Computed values

With r²SCAN, we obtain for Tc2Al2Ge (P-3m1) a net magnetization of 0.2 μB/atom. With HSE06 with spin-orbit coupling, we obtain for CsGeI3 (Pmn21, No. 31) an energy gap E_g from the HSE06 hybrid functional with spin–orbit interaction of 1.00 eV, a spin splitting at the top of the valence band with the HSE06 hybrid functional of 0.000 meV, an α_R (VBM, HSE06) of 0.06 eV Å, a uniaxial share of the spin texture around the valence band maximum, calculated with HSE06 of 66 %, an overall single-axis fraction of the VBM spin texture (HSE06) of 65 % and a conduction-band-edge spin splitting calculated with HSE06 of 90 meV. When CsGeI3 (R3m) is measured, the band gap is 1.63 eV. With HSE, we obtain for Ga2Se3 (R3m, No. 160) a computed direct band gap of 1.97 eV. When Ga2Se3 (α, sphalerite, F-43m) is measured, the smallest direct gap is 2.1 eV. Calculations on BiZnNa (P4/nmm, No. 129) with PBEsol, fully quasi-harmonic yield a PBEsol orientation-averaged coefficient of linear thermal expansion α at 300 K in the full quasiharmonic approximation of 35.0 ppm/°C. With HSE, we obtain for Tl2HfCl6 (Fm-3m) a computed bandgap of 5.0 eV. Calculations on rock-salt CsI with r²SCAN yield a volume per atom of 59 Å^3/atom. When CsI (Pm-3m) is measured, the volume is 47.62 Å³/atom (diffraction). Calculations on Ni2MgHo2 (P4/mbm, No. 127) with r²SCAN (remark: 4f levels left out) yield a computed bandgap of 0.0 eV. With r²SCAN, we obtain for OsTa (Pm-3m, No. 221) a computed bandgap of 0.0 eV. In the lab, OsTa (phase not stated) shows a band gap of 0 eV (a metal, no gap). Calculations on ScIrSb (Pnma) with r²SCAN yield a hyperbolic bandwidth of 0.00 eV, a C* value in CIELAB colour space of 2, a CIELAB lightness of 70, a colour coordinate a* of -2, a b* color value (+ yellow, − blue) of -1 and a minimum principal-axis plasma energy ħω_p,min of 2.72 eV. With r²SCAN, we obtain for Na5Ir2(HF2)F10 (C2) a net magnetization of 0.0 μB/atom. Calculations on IrThY2Br3 (P21/m, No. 11) with GGA-PBEsol yield an enthalpy of formation of -1.4 eV atom⁻¹. Calculations on BiVO4 (Cc) (no spin) with r2SCAN+D3 yield a volume per atom of 12 Å^3/atom. When BiVO4 (Pbcn) is measured, the volume is 13.44 Å³/atom (diffraction). With r2SCAN, from the optical spectrum, we obtain for BiTiS2 (R-3m) a Drude plasma energy ħω_p of 5.33 eV. With r²SCAN, we obtain for RhOF (Pmn21, No. 31) a net magnetization of 0.0 μB/atom. Calculations on Zr2HfSc (P-6m2, No. 187) with GGA-PBEsol yield a room-temperature resistivity of 70 μΩ-cm. With r2SCAN with independent particles and HSE06's gap, at 589 nm, we obtain for K3Sb4O10(BO3) (P-1) an optical birefringence at λ = 589 nm (provided ħω is below the direct bandgap) of 0.020 and a refractive index at 589 nm (for photon energies below the direct gap) of 1.76. With GGA-PBEsol, we obtain for ordered BaHf0.5Ti0.5O3 (Fm-3m, No. 225) a net magnetization of 0.0 μB/atom. With r2SCAN, fully quasi-harmonic, we obtain for LaRu2P2 (I4/mmm) a direction-averaged CLTE at 300 K (full QHA with r2SCAN) of 8.5 ppm/°C. With an independent-particle absorption spectrum (r2SCAN+rVV10, shifted to HSE06's gap), we obtain for Ge2ON2 (Cmc21, No. 36) (gap: HSE06, wavelength: 589, thickness: 500) a computed absorption onset offset E_onset − E_g of 0.27 eV, a spread in the absorption edge across light polarizations of 0.59 eV, an optical absorption coefficient α at 589 nm of 0.00 per μm, a maximum theoretical power conversion efficiency (PCE) of a solar absorber layer 500 nm thick of 0.0 %, an index of refraction at 589 nm of 1.94 and a birefringence Δn at 589 nm of 0.095. In the lab, Ge2ON2 (phase not stated) shows a refractive index of 1.8 (film, GeO2 layer nitrided by long ammonia anneal). Calculations on Hg2As3Br (C2/c) with r2SCAN+rVV10 yield a computed Kane energy at the minimum direct band gap of 2.29 eV. With r2SCAN+rVV10, averaged at 300 K, we obtain for GaInS3 (R3m, No. 160) an avg. m_h* of 1.89 m_e. With r2SCAN+rVV10, we obtain for BiAg2NaF6 (Fm-3m, No. 225) a volume per atom of 16 Å^3/atom. With r2SCAN+rVV10, we obtain for Sn8In (Imma, No. 74) a computed Kane energy at the minimum direct band gap of 0.98 eV. With r²SCAN, we obtain for Zn2Cu (I41/amd, No. 141) (no spin) a volumetric mass density of 8.35 g/cc, a cohesive energy (E_coh) of 2.35 eV atom⁻¹ and a total DOS at the Fermi energy of 0.209 per eV per atom. In experiments on Zn2Cu (danbaite, cubic), the density is 7.36 g/cm³ (calculated from cell, X-ray).